Calculated properties

* Ca5Pt3 [#140]: r²SCAN+rVV10 atomic volume 23.8 A^3/atom
* Dy4Cu3Ga [Im-3m]: DFT (r2SCAN) atomic volume 21.0 A^3/atom
* Sc3PbN [#221]: r²SCAN+rVV10 ΔHf -1.23 eV atom⁻¹
* Ag4In3(AsSe6O24)(SeO4)2 [C2/m]: r²SCANh total magnetic moment per atom 0.00 μB per atom
* CdPo [#216]: HSEsol atomic volume 37.0 A^3/atom [measured: volume 37.01 Å³/atom (diffraction)]
* TlNd4Te3 [#139]: r²SCAN+rVV10 ΔHf -1.46 eV atom⁻¹
* GdPd2O4 [I41/a]: DFT (r2SCAN) K0 171 GPa
* Heusler Co2TiGa: r²SCAN, from the Fermi surface ⟨ωp⟩ 3.79 eV
* YInTe3 [#160]: r²SCAN+rVV10 atomic volume 35.3 A^3/atom
* AgMg2InTe4 [#121], magnesium antisite on the indium site (MgIn): the study of a defect (r²SCAN+rVV10, against HSE06's band edges, with one trapped carrier's self-interaction removed) defect formation enthalpy at mid-gap EF under the growth conditions most favourable to the defect 0.26 eV
* Sr7Au5 [#12]: DFT (r2SCAN) total magnetic moment per atom 0.00 μB per atom
* Mo4Cr [#87]: DFT (r2SCAN) K0 225 GPa
* Li2PbSiO4 [I-42m], (101) surface: DFT (r2SCAN) adsorption energy of H2O at a cation site -1.18 eV, adsorption energy of NH3 at a cation site -0.86 eV, adsorption energy difference (H2O minus NH3) at a metal or metalloid cation site -0.32 eV
* Rb8Na15AgSb8Se32(001) slab [#82]: DFT (r2SCAN) surface energy σ 0.30 J m⁻²
* CdSiN2 [#33], cadmium-site tin (SnCd): the study of a defect in HSE06 (with r²SCAN's lattice and size correction) donor ionisation energy EC − ED calculated with HSE06 0.68 eV, HSE06 energy separation between the deepest defect level and the nearest band edge 0.82 eV
* Rb2Zn5As4 [#63]: hybrid DFT (HSE06) computed smallest valence-to-conduction band separation at the same k-point 1.34 eV
* pyrochlore La2Hf2O7(331) slab [#227]: DFT (r2SCAN) surface energy σ 1.33 J m⁻²
* RbCuIn6 [P4/mmm], (001) surface: RPBE (remark: relaxed again to a volume 11% larger than its try's) RPBE-calculated hydrogen adsorption energy ΔE_H* 0.01 eV
* KBa2Pd [#164]: r²SCAN+rVV10 K0 9 GPa
* Tl3LaO6 [#206]: DFT (r2SCAN) weighted surface energy of the Wulff shape 0.57 J m⁻², area fraction of the dominant facet family in the Wulff shape 100 %, Wulff shape flatness 1, elongation of the equilibrium morphology 1, formation energy E_f of 5 nm NPs -1.367 eV atom⁻¹
* CuAuGa2O4 [#187]: r²SCAN, without spin-orbit coupling, over all directions effective mass of electrons 0.47 m₀
* YAu6Si2 [#123]: DFT (r2SCAN) ΔHf -0.36 eV atom⁻¹
* Ta2Si2O7 [#36]: hybrid DFT (HSE06) atomic volume 12.8 A^3/atom
* In3SnO6(11-20) slab [#148]: DFT (r2SCAN) surface energy σ 0.58 J m⁻²
* TaFeB(11-21) slab [#189]: DFT (r2SCAN) hydrogen adsorption energy calculated with the r²SCAN functional -1.128 eV
* Heusler Pd2TiAl: DFT (r2SCAN) total magnetic moment per atom 0.00 μB per atom
* NiSi2(111) slab [#225]: BEEF-vdW, on RPBE's structures E_ads(H) from BEEF-vdW -0.18 eV, BEEF-vdW-computed energy of adsorption for CO -0.08 eV, ΔΔE_ads(H − CO) from DFT with BEEF-vdW -0.10 eV
* MgBeSn2P4 [I-4]: hybrid DFT (HSE06) computed smallest valence-to-conduction band separation at the same k-point 1.94 eV
* La3Bi2Se [P-3m1]: r²SCAN+rVV10 shear modulus μ 33 GPa, modulus of elasticity 84 GPa
* α-WO3 [#129]: r²SCAN+rVV10 computed smallest valence-to-conduction band separation at the same k-point 0.93 eV [measured: WO3 (P21/c): smallest direct gap 3.5 eV (direct optical gap, photoelectrochemical)]
* Ag5GeO4 [#14]: hybrid DFT (HSE06) computed band gap Eg 1.67 eV
* calcite-type FeBO3 [R-3c]: DFT (r2SCAN) atomic volume 8.9 A^3/atom [measured: volume 8.95 Å³/atom (diffraction)]